Computed values

| crystal | symmetry | case | method | remark | theoretical minimum direct band gap [eV] | observed |
|---|---|---|---|---|---|---|
| ordered W0.5Mo0.5SeTe | #187 | - | PBEsol0 | - | 2.003 | - |
| ordered Ba0.25Ca0.75O | #12 | biaxially strained by -2.25% in the (010) plane | WC | - | 2.942 | - |
| matlockite (PbFCl) | P4/nmm | -3% uniaxial strain along [001] | HSE06@PBE | - | 4.534 | unstrained PbFCl (P4/nmm): band gap 5.2 eV (single crystal, reflection spectroscopy) |
| RuNiCl6 | - | sheet, +1% biaxial strain in its plane | PBEsol | - | 0.427 | - |
| ordered Ga0.5Al0.5As0.5Sb0.5 | #156 | biaxially strained by -0.8% in the (0001) plane | LDA | - | 0.390 | - |
| ordered Mg0.5Zn0.5O | #156 | biaxially strained by +3% in the (0001) plane | GW (G₀W₀@PBE) | - | 3.348 | Mg0.5Zn0.5O (alloy, P63mc): band gap 4.5 eV (film) |
| anatase (TiO2) | - | pressurized to 3 GPa | PBEsol | - | 2.388 | TiO2 (anatase, I41/amd) at ambient pressure: smallest direct gap 3.5 eV |
| AlGa3B4N4P4 | P-6m2 | +3% biaxial strain in the (0001) plane | HSE06@PBE | doubtful: the k-points may have missed a band edge, or a crossing of bands | 0.914 | - |